Simulation summary

Crystal & Symmetry & Case & Theory & Remark & Result & expt. \\
\hline
rock-salt indium phosphide & Fm-3m, No. 225 & -0.75% [111] uniaxial strain & LDA & - & volume 20.0 Å³ per atom & unstrained InP (F-43m): volume = 25.03 Å³/atom (diffraction) \\
PbWF6 & P312, No. 149 & - & PET-MAD-S 1.6 (machine-learned potential) & - & formation energy -2.48 eV per atom & - \\
LaHBrI & R3m, No. 160 & under an applied pressure of 0.5 GPa & HSE06+D3 & - & volume 27.4 Å³ per atom & - \\
SrLiZn & P4/nmm, No. 129 & - & AM05 & - & density of states within about 0.2 eV of the Fermi level 0.820 states/eV per atom & - \\
Ni2AuIn & P4/mmm, No. 123 & - & r2SCAN & - & elastic constant C33 201.7 GPa; elastic constant C44 93.72 GPa; Poisson's ratio (Hill average) 0.327; longitudinal speed of sound in a polycrystal 4.500 km/s; transverse speed of sound in a polycrystal 2.283 km/s; elastic Debye temperature 313.1 K & - \\
Ti2Ge5C7 & R3m & on the lattice of Ti2Si5C7 & r2SCAN & without LO-TO splitting & highest zone-center phonon 871 cm⁻¹ & - \\
ordered SrMgSi0.5Ge0.5 & P4mm, No. 99 & -1.5% [110] uniaxial strain & PET-OMAD-S (machine-learned potential) & - & energy relative to the unstrained cell 1.377 meV/atom; uniaxial stress, positive in tension -1.197 GPa & - \\
TlSiS3 & P-31m, No. 162 & +1.5% biaxial strain in (0001), no Poisson relaxation & rVV10 & without LO-TO splitting & highest zone-center phonon 476 cm⁻¹ & - \\
MoSi4C5 & P3m1, No. 156 & - & r2SCAN & - & formation energy -0.10 eV per atom & - \\
Mg2CuSn & F-43m, No. 216 & - & PET-MAD-S 1.6 (machine-learned potential) & - & lowest optical phonon at the zone centre (negative if imaginary) 56.02 cm⁻¹ & - \\
FrCsPb2F6 & Fm-3m, No. 225 & - & r2SCAN & - & volume 22.7 Å³ per atom & - \\
vanadium phosphide & I41md, No. 109 & - & CHGNet 0.3.0 (machine-learned potential) & without LO-TO splitting & highest zone-center phonon 362 cm⁻¹ & - \\
ordered Sn0.25Ge0.5Si0.25S2 & P-4, No. 81 & - & sX-LDA & - & calculated band gap 3.02 eV & - \\
BaLi4As2 & R-3m & - & PBEsol & - & elastic constant C13 11.91 GPa; elastic constant C33 85.77 GPa; elastic constant C44 23.69 GPa; Poisson's ratio (Hill average) 0.185; longitudinal speed of sound in a polycrystal 4.559 km/s; transverse speed of sound in a polycrystal 2.835 km/s & - \\
chalcopyrite silver indium telluride & - & under an applied pressure of 0.5 GPa & rMS-RPBEl & - & calculated smallest direct gap 0.225 eV & AgInTe2 (I-42d) at ambient pressure: smallest direct gap = 1.12 eV (300 K, absorption) \\
Ca2SnO4 & P21/m & at 4 GPa & vdW-DF3-opt1 & - & calculated band gap 2.57 eV & Ca2SnO4 (Pbam) at ambient pressure: band gap = 5.05 eV \\
HfWGa & Imma, No. 74 & - & PBEsol & - & formation energy -0.27 eV per atom & - \\
SnCSi6 & Pmm2 & - & LDA & - & density of states within about 0.4 eV of the Fermi level 0.123 states/eV per atom; shear modulus (Hill average) 56.75 GPa; Young's modulus (Hill average) 142.2 GPa; highest zone-centre vibration of the computed cell 662.0 cm⁻¹; energy of mixing from SnSi3 and CSi3 in the Pmmn structure 128.2 meV/atom; Poisson's ratio (Hill average) 0.253 & - \\
Co8N & Fm-3m, No. 225 & shear strain of +3% between the [001] and [110] directions & PBEsol & - & density of states within about 0.2 eV of the Fermi level 1.117 states/eV per atom; spin polarisation near the Fermi level -54.04 %; largest spin moment on one atom 1.915 μB; energy relative to the unstrained cell 3.663 meV/atom; shear stress 3.970 GPa & - \\
TiNbCu4 & Immm & - & vdW-DF-cx & - & density of states within about 0.4 eV of the Fermi level 0.488 states/eV per atom & - \\
ordered AlSb0.5As0.5 & P4/mmm, No. 123 & +1.2% [110] uniaxial strain & LDA & - & density of states within about 0.2 eV of the Fermi level 0.524 states/eV per atom; mean Fermi velocity 6.245 10⁵ m/s & - \\
silicon carbide & P42/mnm, No. 136 & -3% [100] uniaxial strain & r2SCAN & without LO-TO splitting & highest zone-center phonon 942 cm⁻¹ & unstrained SiC (3C (zinc blende), F-43m): highest zone-centre phonon = 797.5 cm⁻¹ (292 K, FTIR reflectance) \\
Sr2PbSnO6 & P21/c & at 4 GPa & r2SCAN+rVV10 & - & volume 13.5 Å³ per atom & - \\
K4AgCl5 & R-3m, No. 166 & - & PBEsol+D3 & - & electron effective mass 0.58 electron masses & - \\
Ag4CuAl5 & P-6m2, No. 187 & - & PBEsol & without LO-TO splitting & highest zone-center phonon 300 cm⁻¹ & - \\
Ba3As3P3N8O6 & P1, No. 1 & - & r2SCAN & - & formation energy -1.38 eV per atom & - \\
hafnium diselenide & P21/c, No. 14 & - & r2SCAN & - & density 7.987 g/cm³; mean distance to the nearest neighbour 2.663 Å; lattice constant a 6.389 Å; lattice constant b 6.683 Å; lattice constant c 6.632 Å; β of the conventional cell 98.91 ° & HfSe2 (P-3m1): density = 7.46 g/cm³ \\
NbMo2 & Cmcm, No. 63 & under an applied pressure of 6 GPa & TPSS & - & density of states within about 0.2 eV of the Fermi level 0.508 states/eV per atom & - \\
K2PdO2 & Immm & - & r2SCAN & - & static dielectric constant 8.7 & - \\
Co3Ga2Ge & Cmmm, No. 65 & shear strain of +2.4% between the [100] and [001] directions & r2SCAN & - & density of states within about 0.2 eV of the Fermi level 0.346 states/eV per atom; spin polarisation near the Fermi level 25.09 %; largest spin moment on one atom 0.756 μB; energy relative to the unstrained cell 2.027 meV/atom; shear stress 2.292 GPa & - \\
Nb3Ru & Pm-3n, No. 223 & - & WC & - & density of states within about 0.2 eV of the Fermi level 0.729 states/eV per atom; energy relative to the P4/mmm structure 6.47 meV/atom & - \\
ordered In0.75Al0.25P & R3m, No. 160 & shear strain of +0.75% between the [11-20] and [0001] directions & DD-PBE0 & - & calculated smallest direct gap 1.735 eV & In0.75Al0.25P (alloy, P63mc): band gap = 2.05 eV (nanostructure, 300 K, cathodoluminescence) \\